Simulation summary

Formula; Space group; Theory; Result; expt.
Ca2VWO6; P21/c; DFT-r2SCAN; "maximum atomic magnetic moment μ_max 1.80 μ_B; saturation magnetization 0.00 T; energy gain of the FM state over the most stable alternative spin configuration -87 meV per magnetic atom"; -
VAl2O5; C2/c, no. 15; r2SCANh; "maximum atomic magnetic moment μ_max 0.79 μ_B; saturation magnetization 0.00 T; energy gain of the FM state over the most stable alternative spin configuration -2 meV per magnetic atom"; -
InFe3Ge2; P6/mmm, no. 191; DFT-r2SCAN; "maximum atomic magnetic moment μ_max 2.34 μ_B; saturation magnetization 0.00 T; magnitude of the spin polarisation of the Fermi-level density of states 0.00 %; energy gain of the FM state over the most stable alternative spin configuration -42 meV per magnetic atom"; -
double perovskite strontium nickel molybdate; I4/m, no. 87; DFT-r2SCAN; "maximum atomic magnetic moment μ_max 1.65 μ_B; saturation magnetization 0.00 T; energy gain of the FM state over the most stable alternative spin configuration -32 meV per magnetic atom"; ordered moment = 1.88 μB (for Ni, at 20 K, by neutron diffraction, on a powder)
GaRu4Mn2Ge; R-3m, no. 166; DFT-r2SCAN; "maximum atomic magnetic moment μ_max 3.19 μ_B; saturation magnetization 0.00 T; magnitude of the spin polarisation of the Fermi-level density of states 0.00 %; energy gain of the FM state over the most stable alternative spin configuration -71 meV per magnetic atom"; -
NiGdC2; Amm2, no. 38; DFT-r2SCAN; "maximum atomic magnetic moment μ_max 6.99 μ_B; saturation magnetization 0.00 T; magnitude of the spin polarisation of the Fermi-level density of states 0.00 %; energy gain of the FM state over the most stable alternative spin configuration -7 meV per magnetic atom"; -
MnCuRbS2; I-4m2, no. 119; DFT-r2SCAN; "maximum atomic magnetic moment μ_max 3.97 μ_B; saturation magnetization 0.00 T; energy gain of the FM state over the most stable alternative spin configuration -156 meV per magnetic atom"; -
Ca2FeAlO5; Ima2; r2SCAN+U; "maximum atomic magnetic moment μ_max 3.88 μ_B; saturation magnetization 0.00 T; energy gain of the FM state over the most stable alternative spin configuration -222 meV per magnetic atom"; -